wolframite-type TaGaO4 by r2SCANh → calculated widest gap near the Fermi level 5.009 eV, calculated gap between filled and empty levels 5.009 eV; vs lab value: band gap = 4.61 eV (powder, diffuse reflectance)
cubic Nb-Mo-Co compound Nb2MoCo in No. 225, (110) surface plane, 8.8-Å-thick slab by DFT-PBEsol → surface energy 2.56 J/m2
CaPdBi in Pnma, (100) surface, 14.8 Å film by hybrid DFT (HSE06) → work function 3.97 eV
trigonal Hf6CO2 in No. 162 by DFT (LDA) → density of states within about 0.4 eV of the Fermi level 0.746 states/eV per atom
Y5TiN6 in C2/m by DFT (r2SCAN) → lattice constant a 5.855 Å, lattice constant b 10.14 Å, lattice constant c 5.846 Å
tetragonal Cu2YSb2S2O4 in No. 139, neutral antimony-on-copper antisite (Sb_Cu), supercell size: 44 atoms, reference: pure elements by r2SCAN+D3(BJ)-ATM+SOC (remark: doubtful: it includes the strain energy of another functional's geometry) → formation energy 1.70 eV
rhombohedral Mg-Sc-Ir-Cu compound MgSc4Ir2Cu in No. 166, neutral copper-on-magnesium antisite (Cu_Mg), periodic cell with 32 atoms by DFT (r2SCAN) → density of states within about 0.4 eV of the Fermi level 0.605 states/eV per atom
L12 Al3Sc, neutral scandium vacancy (V_Sc), periodic cell with 32 atoms by rev-vdW-DF2 → density of states within about 0.4 eV of the Fermi level 0.350 states/eV per atom
tetragonal zirconium tantalum nitride Zr4TaN4 in No. 87, (001) surface plane, 9.2-Å-thick slab by rev-vdW-DF2 (remark: doubtful: it includes the strain energy of another functional's geometry) → surface energy 1.89 J/m2
TiCoP in Pnma, (001) surface, 10.2 Å film by DFT (LDA) → density of states within about 0.2 eV of the Fermi level 0.805 states/eV per atom
tetragonal zinc aluminum tin nitride ZnAl6SnN8 in No. 111, gallium replacing aluminum (Ga_Al) (site 3 of 3), 1 of 12 replaced by evGW0@r2SCAN → calculated widest gap near the Fermi level 3.573 eV, calculated gap between filled and empty levels 3.573 eV
CdSnO3 in Pnma, (100) surface, 5.6 Å film by HSEsol → calculated smallest direct gap 2.461 eV; vs lab value: bulk CdSnO3 (Pnma): band gap = 3.0 eV (powder)
Cd5S2Se3 in C2 by sX-LDA → calculated band gap 1.37 eV
trigonal MgRbSbBr6 in No. 149, (11-20) surface plane, 14.1-Å-thick slab by DFT (r2SCAN) → surface energy 0.14 J/m2
tetragonal Nb-Ru-Al compound NbRuAl2 in No. 123, cadmium replacing aluminum (Cd_Al), with 12.5% cadmium by hybrid DFT (HSE06) → density of states within about 0.4 eV of the Fermi level 0.324 states/eV per atom
BaIrRhB2 in I-4m2, neutral Ir interstitial, 25-atom cell, from the pure elements by DFT (LDA) (remark: doubtful: it includes the strain energy of another functional's geometry) → formation energy 0.01 eV